formula & symmetry & system & measured & functional & volume [Å³/atom] \\
\hline
Ge$_{2}$SnSSe$_{2}$ & #5 & C2 ordered phase, 56% dissimilar pairs & - & r²SCAN & 24.3 \\
Mo$_{2}$RuNiSi$_{2}$ & #216 & - & - & MACE-MPA-0 (machine-learned potential) & 15.6 \\
Pb4SnS3Se2 & I4/mmm & - & - & r²SCAN+SOC & 27.1 \\
Au$_{7}$Cu$_{2}$In$_{2}$ & #71 & - & - & PET-OMAD-S (machine-learned potential) & 17.3 \\
TiRhCu$_{4}$ & #216 & - & - & r²SCAN & 12.5 \\
ordered CdSe$_{0.125}$Te$_{0.875}$ & #25 & - & - & PBEsol & 33.4 \\
Cu$_{4}$P$_{6}$N$_{12}$O & #217 & - & - & BEEF-vdW & 11.4 \\
HfTiZr$_{4}$In$_{4}$ & #83 & - & - & r²SCAN & 22.6 \\
MgCuP & #129 & - & - & HSE12 & 15.1 \\
La4GeSi3 & Pmm2 & +1.5% biaxial strain in the (001) plane & - & r²SCAN & 26.8 \\
Ca2RhZnO6 & C2/m & - & - & PET-OMat-S (machine-learned potential) & 11.9 \\
C$_{5}$H$_{7}$N$_{3}$O$_{3}$ & #14 & pressure: 4 GPa & C5H7N3O3 (P21/c) at ambient pressure: volume 9.69 Å³/atom (200 K, diffraction) & rVV10 & 7.8 \\
CdZn3O4 & P-4m2 & - & - & PBEsol & 12.7 \\
Zr3Bi2Sb & Cmcm & -1.5% uniaxial strain along [010] & - & PBEsol & 23.7 \\
TaP & #109 & under uniaxial strain of +1% in the [001] direction & - & LDA & 15.3 \\
ordered Al$_{0.5}$Ga$_{0.5}$B$_{2}$ & #42 & - & - & r²SCAN & 9.0 \\